Calculated properties

LiPd2Cu [Fm-3m] / r²SCAN / formation energy per atom -0.28 eV/atom
Pt₃RhTe₆ [R3m] / r2SCAN+rVV10 / net spin moment 0.00 μB/atom
Cs₂AgAuCl₆ [P1̄] / r2SCAN+rVV10 / mass per unit volume 4.61 g/cm3 / ΔE vs. competing phases 69 meV per atom / cohesive energy 2.95 eV/atom
Mn3Cr2Se6 [C2/m] / r²SCAN / formation energy per atom -0.85 eV/atom
chalcopyrite BeSiAs2 [I-42d] / HSE / calculated Eg 1.64 eV
ScOs [Pm-3m] / r²SCAN / net spin moment 0.00 μB/atom
RbAgNi2F6 [Fm-3m] / r2SCAN+U / formation energy per atom -2.24 eV/atom
LaCo₄B [P6/mmm] / r²SCAN / mass per unit volume 8.26 g/cm3 / cohesive energy 4.93 eV/atom
Bi2Se2S [Cmc21] / the learned potential PET-MAD, at its own relaxed structure and not DFT's / volume after relaxation with a machine-learning potential only 32.00 Å3/atom / formation energy (MLIP relaxation, no DFT) -0.329 eV/atom / MLIP E_hull (MLIP-relaxed structure) 106 meV per atom
YPtZn₂ [Pmmn] / r²SCAN / net spin moment 0.00 μB/atom
FeCl₃ (ferric chloride) [Pnnm] / r2SCAN+rVV10 / mean atomic volume 21.2 Å3/atom; vs experiment: FeCl3 (R-3): volume = 23.12 Å³/atom (diffraction)
KCu₄Se₄ [Cmmm] / r²SCAN / formation energy per atom -0.44 eV/atom